HSE06 hybrid DFT run on BiCdO2Br (I4mm) finished: calculated least direct gap = 2.92 eV
r²SCAN+rVV10 run on kalsilite (KAlSiO4) (P63) finished: calculated least direct gap = 5.22 eV
HSE06 hybrid DFT run on rhombohedral zinc orthotellurate (R3, no. 146) finished: calculated least direct gap = 3.36 eV, density = 6.47 g/cm³, energy above competing phases = 41 meV/atom
HSE06 hybrid DFT run on tetragonal WLi4O5 (I4, no. 79) finished: calculated least direct gap = 4.91 eV, calculated band gap with spin-orbit coupling = 4.74 eV [measured: WLi4O5 (P-1): optical gap 4.12 eV (powder, absorption onset in UV-Vis diffuse reflectance), band gap 4.12 eV (powder, UV-Vis diffuse reflectance)]